r2SCAN+rVV10 run on Gd3AgO5 (gadolinium silver oxide) [R3m] finished: magnetization M = 0.00 μB per atom
r2SCAN run on Eu3(PO4)2 [R-3m] finished: magnetization M = 1.62 μB per atom
r2SCAN run on GeS2 [Pna21] finished: magnetization M = 0.00 μB per atom
r2SCAN run on PbScO(BO3) [P21/m] finished: magnetization M = 0.00 μB per atom
r2SCAN+rVV10 run on SrMgSnS4 (strontium magnesium tin sulfide) [Ama2] finished: magnetization M = 0.00 μB per atom
r2SCAN+rVV10 run on PbCrO3 (lead chromium oxide) [R-3] finished: magnetization M = 0.40 μB per atom
PBE run on Li-Ca-Sn compound LiCa3Sn2 [Pmc21] finished: magnetization M = 0.00 μB per atom
PBE run on Hf-Ta-Pt-Sn compound Hf2TaPt3Sn3 [I-4m2] finished: magnetization M = 0.00 μB per atom
PBE run on NdAlSi [I41md] (remark: 4f moments left out) finished: magnetization M = 0.00 μB per atom [lab value: saturation moment per atom = 0.9667 μB (noncentrosymmetric tetragonal I4_1md, single crystal, in a saturating field, 2 K, magnetometry)]
PBE run on ZrWSi [Pnma] finished: magnetization M = 0.00 μB per atom
r2SCAN run on Zr-Ta-Ni compound ZrTa2Ni9 [I4/mmm] finished: magnetization M = 0.00 μB per atom
r2SCAN+D4 run on LiNbO2 [P63/mmc] finished: magnetization M = 0.00 μB per atom
r2SCAN+U run on Ti4O5 (titanium oxide) [I4/m] finished: magnetization M = 0.00 μB per atom
r2SCAN+U run on Li2V3O7 (lithium vanadium oxide) [P1] finished: magnetization M = 0.00 μB per atom
r2SCAN+U run on Cs3V7O16 (cesium vanadium oxide) [P-1] (remark: the magnetic order is undecided) finished: magnetization M = 0.23 μB per atom
r2SCAN run on YZrPS2 [Fddd] finished: magnetization M = 0.00 μB per atom
HSEsol run on CsAgCl2 (cesium silver chloride) [Cmcm] finished: magnetization M = 0.00 μB per atom
PBEsol run on Zr5Pb3B (zirconium lead boride) [P63/mcm] finished: magnetization M = 0.00 μB per atom
r2SCAN run on Na2CuAs (sodium copper arsenide) [P63/mmc] finished: magnetization M = 0.00 μB per atom
r2SCAN+U run on NaFeO2 (sodium iron oxide) [Cc] finished: magnetization M = 0.00 μB per atom [lab value: NaFeO2 (R-3m): saturation moment per atom = 1.25 μB (in a saturating field, pulsed-field magnetization to 25 T)]
r2SCAN run on Sr2CuRuO6 [I4/m] finished: magnetization M = 0.00 μB per atom
r2SCAN+rVV10 run on Rb4Tl4CaO5 (rubidium thallium calcium oxide) [C2/m] finished: magnetization M = 0.00 μB per atom
r2SCAN run on NaMn2AsS [P4mm] finished: magnetization M = 0.00 μB per atom
PBE run on Ba3Te4 [Immm] finished: magnetization M = 0.00 μB per atom
r2SCAN run on B2 NbRu [Pm-3m] finished: magnetization M = 0.24 μB per atom
r2SCAN run on Sc-Zr-Ag compound Sc2ZrAg [P4/mmm] finished: magnetization M = 0.00 μB per atom
r2SCAN run on BaCu6O8 (barium copper oxide) [Fm-3m] (remark: the magnetic order is undecided) finished: magnetization M = 0.00 μB per atom
r2SCAN run on BaSr3(O2)4 [Cmmm] finished: magnetization M = 0.00 μB per atom
r2SCAN+D4 run on Pt2AuS2Cl2 [C2/m] finished: magnetization M = 0.00 μB per atom
r2SCAN run on NaFeGaF6 (sodium iron gallium fluoride) [P42nm] (remark: the magnetic order is undecided) finished: magnetization M = 0.44 μB per atom
r2SCAN run on Pd4SbTe7 [P3m1] finished: magnetization M = 0.00 μB per atom
PBE run on BaMg [Pm-3m] finished: magnetization M = 0.00 μB per atom